Calculated properties

Crystal & Symmetry & Case & Functional & Remark & Result & expt. \\
\hline
W2Si(101) & Fddd, orthorhombic & - & r²SCAN & - & work function φ 4.60 eV & - \\
ordered MgTe0.5Se0.5 & R3m, rhombohedral & - & HSE06+D3 & - & volume 28.4 Å3/atom & - \\
BiSb3Se6(10-3) & P21/m, monoclinic & - & r²SCAN+rVV10 & - & surface energy γ 0.25 J/m² & - \\
α-Fe2O3 & R-3c & (01-12) surface & r²SCAN+U+rVV10 & - & ionization potential 6.10 eV & Fe2O3 (hematite (alpha, corundum type), R-3c): ionisation energy = 6.6 eV (film, photoelectron spectroscopy) \\
diamond-cubic Ge & - & substitutional Ga (GaGe) & the study of a defect (r²SCAN, against HSE06's band edges) & - & E_f(defect) at E_F = (E_V + E_C)/2 for the most favorable chemical potentials -0.20 eV & - \\
NaCrF4 & P21/c, monoclinic & ion: F, by: vacancy, directions: 1 & r²SCAN+U (on a learned potential's structures, which DFT didn't relax again where its forces were small, with any size correction from that potential's own relaxations) & - & migration energy for vacancy-mediated F diffusion along the most favorable pathway 0.633 eV & - \\
Li3Nd2(BO3)3 & P21/c & - & r²SCAN & - & D_calc 4.61 g/cm^3; formation energy with respect to competing phases -1 meV/atom & - \\
NiMn2N2(001) & I4/mmm, tetragonal & - & RPBE & - & H adsorption energy (RPBE) 0.37 eV & - \\
Au8Sc7VS16 & C2/m, monoclinic & - & r²SCANh & - & computed E_gap 1.30 eV & - \\
Pt11GeS24 & R-3, rhombohedral & - & HSE06 & - & computed E_gap 1.07 eV & - \\
Fe5Al4Si & P4/mmm, tetragonal & - & r²SCAN & - & D_calc 5.72 g/cm^3; formation energy with respect to competing phases 29 meV/atom; E_coh 4.47 eV per atom; density of states at the Fermi level 0.39 per eV per atom & - \\
Ti3AgN & Cmcm, orthorhombic & - & r²SCAN & - & shear modulus G 71 GPa; Young's modulus 184 GPa & - \\
ScMn6Ge6 & P6/mmm, hexagonal & - & r²SCAN & - & volume 14.2 Å3/atom & volume = 14.33 Å³/atom (diffraction) \\
antiperovskite MgNi3C(111) & - & no spin & PBEsol & - & surface energy γ 1.94 J/m² & - \\
CdC4N2H4Cl2 & C2/m, monoclinic & - & HSE06 & - & computed smallest direct gap 4.13 eV & - \\
Nb2MoB2 & P4/mbm, tetragonal & - & r²SCAN & - & shear modulus G 197 GPa; Young's modulus 476 GPa & - \\
Li3ScO3 & R-3, rhombohedral & - & r²SCAN & - & D_calc 2.83 g/cm^3; formation energy with respect to competing phases 46 meV/atom; E_coh 5.13 eV per atom & - \\
NaLiTe(100) & Pnma, orthorhombic & - & r²SCAN+rVV10 & about 0.9 eV more on a face of like energy & χ (semilocal DFT) 0.20 eV; depth of the valence band maximum below the vacuum level in semilocal DFT 3.42 eV & - \\
Sr6BiFe(BO3)6 & R-3, rhombohedral & - & r²SCAN & - & bulk modulus B_0 83 GPa & - \\
Li4AlTiSi2O8(PO4) & Cc, monoclinic & - & r²SCAN & - & volume 10.4 Å3/atom & - \\
zircon-type HfSiO4 & - & - & DD-r²SCANH with spin-orbit coupling & - & computed E_gap 8.62 eV & HfSiO4 (amorphous): band gap = 6.0 eV \\
CsGaSe3 & P21/c & - & HSE06 & - & computed smallest direct gap 2.80 eV; computed E_g (with SOC) 2.72 eV & band gap = 2.17 eV (monoclinic, one-dimensional chains with diselenide units, powder, UV/vis diffuse reflectance) \\
Eu2H3I & P-3m1, trigonal & - & r²SCAN+rVV10 & - & crystal elongation from the Wulff construction 1.04; flatness of the equilibrium crystal habit 1; weighted surface energy γ̄ (Wulff shape) 0.58 J/m²; nanoparticle formation energy (size 5 nm) -0.948 eV per atom; sphericity Ψ of the equilibrium particle shape 0.904 & - \\
NbCo2B4(112) & Immm, orthorhombic & - & r²SCAN & on (112), O next to Nb, H to B and Nb & kinetic barrier to dissociation of surface-bound H2O with the r2SCAN meta-GGA 0.82 eV; E_ads(dissociated H2O, adjacent fragments, r2SCAN) -0.91 eV; E_TS for H2O dissociation in r2SCAN -0.072 eV & - \\